(010) orthorhombic YGe2NbO6 surface [No. 38], 6.2 Å film
functional: r2SCAN+D3(BJ)-ATM
ionization energy: 6.47 eV

In3AlNP3 [R3m], neutral Al vacancy (site 2 of 2), 48-atom cell, from the pure elements
functional: HSE06
remark: doubtful: it includes the strain energy of another functional's geometry
formation energy: 3.58 eV

(010) orthorhombic hafnium dioxide surface [No. 60], 11.4 Å film
functional: HSE06
calculated smallest direct gap: 5.785 eV
measured: bulk HfO2 (monoclinic, P21/c): smallest direct gap = 5.61 eV (powder, 300 K, diffuse reflectance)

(10-10) hexagonal NiIn6Bi2 surface [No. 189], 13.8 Å film
functional: LDA
work function: 4.26 eV

RuRh2Co [P4/mmm], (110) surface, 3.7 Å film
functional: HISS
remark: doubtful: the run may have ended in a false, metastable or unconverged electronic or spin state
work function: 4.55 eV

(110) tetragonal Ca3MgIn4 surface [No. 123], 13.1 Å film
functional: HSE06
remark: doubtful: the cell's symmetry or starting geometry may have kept it from a lower structure
work function: 3.37 eV

(010) monoclinic scandium orthoaluminate surface [No. 11], 6.5 Å film
functional: r2SCAN+rVV10
ionization energy: 5.67 eV

(110) tetragonal CaMg4La5 surface [No. 123], 11.1 Å film
functional: r²SCAN
work function: 3.00 eV

Al5AsTe2Se2 [Immm]
functional: r²SCAN
formation energy: -0.33 eV per atom

copper(II) aluminate spinel
functional: r²SCAN
density of states within about 0.4 eV of the Fermi level: 0.425 states/eV per atom
spin polarisation near the Fermi level: -97.04 %
largest spin moment on one atom: 0.672 μB

Sc3Hf4Zr4 [Immm], (001) surface, 17.4 Å film
functional: PBEsol
surface energy: 2.00 J/m²

NaMnO4 [P21/c], neutral Mn vacancy, 24-atom cell
functional: HSE06
calculated widest gap near the Fermi level: 1.306 eV
calculated gap between filled and empty levels: 0.443 eV
net spin moment of the cell: 5 μB
largest spin moment on one atom: 0.770 μB

monoclinic HfPtS3Se [No. 6], two-dimensional crystal, 1 layer
functional: MS-PBEl
remark: doubtful
electron affinity: 4.96 eV

cubic Ir7Al [No. 225], Hg_{Al} defect, 1 in 4
functional: r2SCAN+SOC
substitution energy: 3.58 eV

orthorhombic HfSnO4 [No. 65]
functional: DD-RSH-CAM
calculated widest gap near the Fermi level: 5.546 eV
calculated gap between filled and empty levels: 5.546 eV

Ag5Sn, (010) film, about 9 Å thick ({110} on the underlying cubic axes), with Cu for the outermost Ag
functional: PBEsol
remark: doubtful
work function: 4.39 eV